DFT results

At the PBEsol level, PdK₂F₃Cl (Amm2) shows an E_f of -1.98 eV atom⁻¹. At the r²SCAN level, sodium metaantimonite (NaSbO₂) (C2/c) shows a mean atomic volume of 15.4 Å³/atom. According to PBEsol, PtSrSi₃ (I4mm) has an E_f of -0.73 eV atom⁻¹. At the MACE-MPA-0 (machine-learned potential) level, Au2SnSb (R3m) (remark: without LO-TO splitting) shows a maximum zone-center phonon frequency (no LO-TO splitting) of 103 cm⁻¹. At the PET-OMat-S (machine-learned potential) level, ZnPt₂Mg₃Si₂ (P3m1) (remark: without LO-TO splitting) shows a maximum zone-center phonon frequency (no LO-TO splitting) of 332 cm⁻¹. At the PET-OMAD-S (machine-learned potential) level, GaBiO₃ (R3c) shows a mean atomic volume of 12.0 Å³/atom. According to BEEF-vdW, AgCo₂Hf (P4/mmm) (remark: without LO-TO splitting) has a maximum zone-center phonon frequency (no LO-TO splitting) of 234 cm⁻¹. At the PBEsol level, BaRbP (P6₃/mmc) (remark: doubtful) shows a static ε_r of 33.9. According to LDA, La₂Se₂HF (P6̄m2) (remark: doubtful: it includes the strain energy of another functional's geometry) has an E_f of -2.37 eV atom⁻¹. At the PBEsol level, Pt₆MoZn (P4/mmm) (in the unit cell of MgMoPt₆) shows an electronic DOS in a window of about ±0.2 eV centered on the Fermi energy of 0.675 states/eV per atom. At the r2SCAN+D3(BJ)-ATM level, Li2RaGeSe4 (I-42m) (+1.6% biaxial strain in the (001) plane, other dimensions held) shows a strain energy E_s of 3.808 meV per atom and a direction-averaged in-plane stress σ_ip (positive for tension) of 1.385 GPa. According to r²SCAN, W₂MoB₆ (R3̄m) has an electronic DOS in a window of about ±0.4 eV centered on the Fermi energy of 0.417 states/eV per atom. At the HSE06 level, bismuth orthoniobate (BiNbO₄) (C2/c) ((001) plane strained biaxially by +2%, remaining dimensions unchanged) shows a calculated direct band gap of 4.016 eV. In the lab, unstrained BiNbO4 (P-1) shows a band gap of 3.36 eV (powder, diffuse reflectance). According to PET-OMat-S (machine-learned potential), Ga₂Al₃PBi₄ (R3m) has a G_VRH of 22.92 GPa, an isotropic Young's modulus in the Voigt–Reuss–Hill (VRH) scheme of 57.98 GPa, a C11 of 74.19 GPa, a C12 of 26.53 GPa, a C13 of 21.36 GPa and a C33 of 83.38 GPa. According to OFR2, Al₈Ge (I4/mmm) has an electronic DOS in a window of about ±0.2 eV centered on the Fermi energy of 0.398 states/eV per atom. According to PBEsol, BAlN2 (R3m) has a crystal density of 3.348 g cm⁻³, a ⟨d_NN⟩ of 1.654 Å, a lattice constant a of 2.843 Å, a lattice parameter c of 27.98 Å and an average nearest-neighbor distance at the 4-coordinate B site of 1.673 Å. At the SCAN+rVV10 level, Al₂InP₂As (Imm2) shows a mean atomic volume of 22.6 Å³/atom. According to PBEsol, AlZr₂Sc (P4/mmm) has a bulk elastic modulus of 93 GPa. According to LDA, Ba₂SeH₂ (I4/mmm) has a mean atomic volume of 22.4 Å³/atom. According to GW (G₀W₀@HSE06), Ag₂CaGeS₄ (I222) (under uniaxial strain of +1.5% in the [100] direction, other dimensions fixed) has a calculated VBM–CBM gap of 1.65 eV. According to PBEsol, CuSrO₆I (P312) has a bulk elastic modulus of 94 GPa. At the r²SCAN level, InNb₃ (Cmmm) shows a mean atomic volume of 18.9 Å³/atom. Experimentally, InNb3 (Pm-3n) has a volume of 18.64 Å³/atom (diffraction). At the PBEsol level, titanium(IV) telluride (TiTe₂) (Pbcn) shows an electronic DOS in a window of about ±0.4 eV centered on the Fermi energy of 0.619 states/eV per atom and an ω_max(Γ) of the simulation cell of 286.1 cm⁻¹. At the r²SCAN level, BaMgZnGa2 (I-4m2) (-1% uniaxial strain along [110]) shows a mean transverse normal strain of 0.246 %. According to HSEsol, MgP₃ (R3̄m) (in the unit cell of AlP₃) has an electronic DOS in a window of about ±0.2 eV centered on the Fermi energy of 0.257 states/eV per atom. According to r²SCAN, Cu₂SrO₂ (I4₁/amd) (-1% strain applied along the [001] axis) has a mean atomic volume of 14.7 Å³/atom. According to PBEsol, TiCdSeO₆ (P312) has a mean atomic volume of 11.6 Å³/atom. According to PBEsol, nickel metasilicate (NiSiO₃) (R3c) (remark: doubtful) has an electron effective mass of 4.29 m0. According to BLYP, Re₅V₃ (P4/mmm) has an electronic DOS in a window of about ±0.2 eV centered on the Fermi energy of 0.870 states/eV per atom. At the r²SCAN level, InZn₂LaMg (I4̄m2) shows an E_f of -0.43 eV atom⁻¹. At the PBEsol level, FeLa₂NaO₆ (R3̄) (remark: doubtful) shows a m_h* (harmonic average over directions) of 5.074 m0. According to HSE06, BaMnSO (P21/m) (+1% biaxial strain in the (010) plane) has a d_max from Mn to its first coordination shell of 1.987 Å and a (010) out-of-plane strain of -0.345 %.